Computed values

Formula	Symmetry	Case	experiment	Functional	Remark	Highest phonon wavenumber at q = 0 (without LO–TO splitting) [cm^-1]
Eu2Cu2SiGe	P-6m2	-	-	PBEsol	without LO-TO splitting	301
Ga2Al2N3P	P3m1	on the lattice of In2Al2N3P	-	r²SCAN	without LO-TO splitting	619
ZrSn2S4Se2	Cm	-	-	HSE06+D3(BJ)	without LO-TO splitting	342
Na2TaBiO6	R3	-	-	r²SCAN	without LO-TO splitting	827
Ag2CuSbS4	I-4	-	-	r²SCAN	without LO-TO splitting	330
CdSiF6	Fm-3m	at a pressure of 16 GPa	-	PBEsol	doubtful: two programs disagree under PBEsol; without LO-TO splitting	836
CuAu-ordered copper indium disulfide	P-4m2	ε_biax = +1% in the (100) plane	unstrained CuInS2 (I-42d): highest zone-centre phonon = 328 cm⁻¹ (infrared spectroscopy)	BEEF-vdW	without LO-TO splitting	276
Pb4Cd2Se5Te	P-3m1	+1.5% biaxial (0001) strain at constant perpendicular cell length	-	PET-MAD-S 1.6 (machine-learned potential)	without LO-TO splitting	148